First-principles data

In experiments on TlI (Cmcm), the band gap is 2.79 eV. B3PW91 gives CsCl-type TlI [Pm-3m] a calculated Eg (direct) of 3.057 eV. r2SCAN meta-GGA predicts that Ni9Pt2Pd [P4/mmm, tetragonal] has a magnetization M of 0.70 μ_B/atom. PBE+D3 predicts that CuGaSSe [Cc, monoclinic] (remark: doubtful: it includes the strain energy of another functional's geometry) has an E_f of -0.59 eV atom⁻¹. GGA-PBE predicts that Mn3Co6Ga2Sn [P-3m1, trigonal] (remark: doubtful) has a magnetization M of 0.53 μ_B/atom. HSE06@PBE gives YGa2N3 [P3m1, trigonal] (at the lattice parameters of InGa2N3) a calculated band gap of 2.44 eV. optB86b-vdW gives a nanosheet of GeSe a minimum optical phonon frequency ω_min at the Γ point (imaginary modes negative) of 70.97 1/cm. r2SCAN+rVV10 predicts that Pd3Co3GeSi2 [P-6, hexagonal] has a magnetization M of 0.39 μ_B/atom. GGA-PBE predicts that a nanosheet of LiAlCl4 has a VBM depth below vacuum of 7.62 eV. r2SCAN meta-GGA gives Zn6SeS2Te3 [P31m] a calculated Eg (direct) of 0.864 eV. In the lab, unstrained BiFeO3 (R3c) shows a volume of 12.47 Å³/atom (295 K, diffraction). rev-vdW-DF2 predicts that T-phase BiFeO3 (biaxially strained by -0.8% in the (001) plane) has a mean atomic volume of 13.0 Å³ per atom. In experiments on WSi2 (I4/mmm), the highest zone-centre phonon is 450 cm⁻¹ (film, Raman scattering). PET-OMAD-S (machine-learned potential) predicts that tetragonal WSi2 [I4/mmm, tetragonal] (-1.5% axial strain in the [100] direction) (remark: without LO-TO splitting) has a highest phonon wavenumber at q = 0 (without LO–TO splitting) of 424 1/cm. DFT-LDA gives CaV2O6 [C2/m, monoclinic] (under 3 GPa pressure) a calculated Eg (direct) of 2.442 eV. r2SCAN meta-GGA gives In2GaYN4 [Pm, monoclinic] a CBM effective mass of 0.14 m_e. optB88-vdW predicts that Co3Ge2 [P-6m2] (+1.5% uniaxial strain along [0001], other dimensions held) has a DOS within ~0.2 eV of EF of 0.925 states/eV per atom, a spin polarisation near the Fermi level of -29.43 % and a maximum site-projected spin moment of 0.748 μ_B. GGA-PBEsol gives BaSrTi2O6 [P4mm, tetragonal] an E_f of -3.25 eV atom⁻¹. GW (G0W0@PBE) gives ScTaO4 [P-4m2, tetragonal] a calculated band gap of 3.81 eV.